{"formula": "monoclinic Rb3HIBr", "sg": "C2/m, no. 12", "xc": "r2SCAN+rVV10", "mean atomic volume [Å³/atom]": 39.0}
{"formula": "rhombohedral Ni3PdO6", "sg": "R3, no. 146", "xc": "r2SCAN+U", "shear modulus μ [GPa]": 94.5, "Young's modulus of elasticity [GPa]": 246, "lateral contraction ratio ν": 0.30, "mass per unit volume [g/cm^3]": 6.48, "K [GPa]": 204, "universal anisotropy factor A_U": 0.08}
{"formula": "hexagonal Y3Ir2PtSn3", "sg": "P-62m, no. 189", "xc": "r2SCAN meta-GGA", "ρλ along the worst axis [×10⁻¹⁶ Ω m²]": 39.2}
{"formula": "triclinic C6H11Cl2N3O10", "sg": "P-1, no. 2", "xc": "r2SCAN+rVV10", "mean atomic volume [Å³/atom]": 9.7, "measured": "volume 10.13 Å³/atom (115 K, diffraction)"}
{"formula": "Fe2IrGe", "sg": "F-43m", "xc": "r2SCAN meta-GGA", "Ge 4p electron count per atom (filled states)": 3.1, "centroid of the occupied Ge 4p PDOS (E_F = 0) [eV]": -5.18}
{"formula": "tetragonal LaMn2GeP", "sg": "I4mm, no. 107", "xc": "r2SCAN meta-GGA", "logarithmic volume derivative of the magnetic moment": 0.61, "K [GPa]": 71.2}
{"formula": "rhombohedral cesium triiodogermanate", "sg": "R3m, no. 160", "xc": "r2SCAN+rVV10", "E(VB) − E(VB−1) [eV]": 1.27}
{"formula": "monoclinic K3Sr2NpO6", "sg": "C2/m, no. 12", "xc": "r2SCAN meta-GGA", "VB effective density of states at 300 K [per cm³]": 9.3e+20, "ΔE to next VB (same spin) [eV]": 0.48, "ΔE to VB top of opposite spin [eV]": 2.16}